Simulation summary

ScAsSe2Te (R3m, rhombohedral), on the lattice of ScSbSe2Te | PBE+D3(BJ) | mean NN distance 2.749 Å | mean bond length between the As site and its 6 nearest neighbours 2.871 Å
α-sodium cobalt oxide, +3% uniaxial strain along [1-100] | DFT (LDA) | electron band mass 1.09 m₀
Cd2Mn2Nb2O9 (P-3c1) | DFT-r2SCAN | maximum site-projected spin moment 4.530 μ_B
stannic sulfide (SnS2) (I-42d, tetragonal), +2.4% biaxial strain in the (001) plane | DFT-PBE (remark: without LO-TO splitting) | highest Γ-point phonon frequency 339 cm⁻¹ [experiment: unstrained SnS2 (P-3m1): highest zone-centre phonon = 339 cm⁻¹ (single crystal, room-temperature far-infrared reflectivity)]
VMn2Hf (Fm-3m, cubic) | BLYP (remark: doubtful) | formation energy from the elements -0.2 eV/atom
TiHf2NbC4 (C2/m), +1.6% biaxial strain in the (100) plane | DFT-r2SCAN | calculated E_gap 0.0 eV
ordered Ga0.5Al0.5P (R3m, rhombohedral) | PW91 (remark: doubtful: it includes the strain energy of another functional's geometry) | formation energy from the elements -0.5 eV/atom
HfNb3Si8 (C222, orthorhombic) | PET-MAD-S 1.6 (machine-learned potential) | average volume per atom 15 A^3/atom
ordered AlP0.5As0.5 (Pmn2_1, orthorhombic) | GFN1-xTB (tight binding) | Hill shear modulus 33.44 GPa | Hill-averaged Young's modulus 86.36 GPa | νH 0.291 | empirically estimated Vickers hardness 5.050 GPa | longitudinal acoustic velocity (polycrystalline average) 6.056 km/s | S-wave velocity of the polycrystalline material 3.288 km/s
ordered Hf0.75Zr0.25N (Pm-3m, cubic) | DFT-r2SCAN | mean density of states in a window of roughly ±0.2 eV centred on EF 0.299 states/eV per atom
MnFeGaAs (P21), +0.75% biaxial strain in the (010) plane | DFT (LDA) | mean density of states in a window of roughly ±0.2 eV centred on EF 0.658 states/eV per atom | spin polarization around the Fermi energy -60.21 % | maximum site-projected spin moment 2.087 μ_B | E_strained − E_unstrained 1.368 meV per atom | ⟨σ∥⟩ (tension positive) 2.178 GPa
tetrataenite (FeNi), at 10 GPa | DFT-PBEsol | mean density of states in a window of roughly ±0.2 eV centred on EF 0.597 states/eV per atom | average Fermi velocity 4.581 10⁵ m/s | spin polarization around the Fermi energy -27.74 % | maximum site-projected spin moment 2.498 μ_B [experiment: Fe0.5Ni0.5 (alloy, Fm-3m) at ambient pressure: ordered moment = 2.54 μB (single crystal, for Fe, 300 K, disordered, neutron scattering)]
ordered Sn2.5Ge0.5C2 (R3m, rhombohedral), +0.75% biaxial strain in the (0001) plane | rev-vdW-DF2 | average volume per atom 18 A^3/atom
sodium orthostannate (Na4SnO4) (P-1, triclinic), +1% uniaxial strain along [001] | PBE0@PBE | calculated E_gap 4.4 eV
Ni2CuZn3 (P4/mmm, tetragonal), +1% biaxial strain in the (110) plane | DFT-PBEsol | mean density of states in a window of roughly ±0.2 eV centred on EF 0.355 states/eV per atom | E_strained − E_unstrained 1.531 meV per atom | ⟨σ∥⟩ (tension positive) 2.008 GPa
indium gallium zinc oxide (InGaZnO4) (R3m, rhombohedral) | WC | calculated minimum direct band gap 1.127 eV [experiment: InGaZnO4 (R-3m): band gap = 3.27 eV (powder, optical gap)]